Computed values

## In4AlGaPAs5 in Cm, no. 8
PBE results
energy of mixing ΔE_mix (reference states: In4Ga2PAs5 and In4Al2PAs5, both in space group Cm): 0.356 meV/atom

## ordered Zn0.5Hg0.5Te (11-20) in R3m, no. 160, 11.3 Å thick film
SevenNet-l3i5 (machine-learned potential) results
specific surface energy: 0.11 J/m2

## TaWSi4 (010) in Cmmm, no. 65, 8.0 Å thick film
MACE-MPA-0 (machine-learned potential) results
specific surface energy: 2.05 J/m2

## GeBi2S2Te2 in R3m, no. 160, two-dimensional structure, 1 monolayer
rVV10 results
mean nearest-neighbour distance: 2.886 Å
z_max − z_min of the atomic positions: 11.06 Å
unit-cell edge length a: 4.192 Å

## ordered Hf0.375Ti0.625Si in Pm, no. 6, Al_Si center (site 8 of 8), 12.5% Al substitution
PBEsol results
density of states N(E) averaged over approximately EF ± 0.4 eV: 0.396 states/eV per atom

## CaHgOS in P63mc, no. 186, Sc_Ca center, at a (0001) biaxial strain of +1.6% (ordered structure's axes), site fraction 1/8
PBEsol results
unit-cell edge length a: 3.895 Å
lattice constant c: 11.97 Å
mean distance between the dopant and its 3 nearest neighbours: 2.032 Å
atomic volume change ΔΩ/Ω0: -0.302 %

## MgZn2O3 in Cmc21, neutral O vacancy (site 3 of 3), 24-atom cell, from the pure elements
PBEsol results
remark: doubtful: it includes the strain energy of another functional's geometry
formation energy: 4.53 eV

## CsCl-type GaCo (110), 4.1 Å thick film
WC results
work function: 4.73 eV

## c-BP
PBE results
unit-cell edge length a: 4.547 Å
D_calc: 2.952 g cm⁻³
mean nearest-neighbour distance: 1.969 Å
mean separation ⟨d⟩ between phosphorus and its 4 closest neighbors: 1.969 Å
experimental value: a = 4.538 Å, density 2.97 g/cm³ (cubic)

## rhombohedral perovskite LaGaO3
LDA results
volume per atom: 11.5 Å^3/atom
experimental value: volume 11.91 Å³/atom (diffraction)

## GeSi4C in P3m1, no. 156, V_Si^0 center (site 2 of 4), cell size N_atoms = 24
r2SCAN results
density of states N(E) averaged over approximately EF ± 0.4 eV: 0.159 states/eV per atom

## GaP in P3m1, no. 156, Sn_Ga center, biaxial ε∥ = +0.75% on (0001), doping level 1/18
PBE results
remark: doubtful
substitution energy: 1.65 eV

## MgZr3 (111) in Pm-3m, no. 221, 7.7 Å thick film
PBEsol results
density of states N(E) averaged over approximately EF ± 0.2 eV: 1.643 states/eV per atom

## Rh2O3(II)-type In2O3 (100), 8.0 Å thick film
PBE results
theoretical band gap Eg: 1.20 eV
experimental value: In2O3 (Ia-3): optical gap 3.75 eV (undoped)

## Ge2SiC (11-20) in R3m, no. 160, 7.1 Å thick film
PBE results
remark: doubtful: it includes the strain energy of another functional's geometry
specific surface energy: 0.92 J/m2

## In2Ga3AlP6 in Pm
PBE results
mean separation ⟨d⟩ between gallium and its 4 closest neighbors: 2.412 Å
mean separation ⟨d⟩ between indium and its 4 closest neighbors: 2.540 Å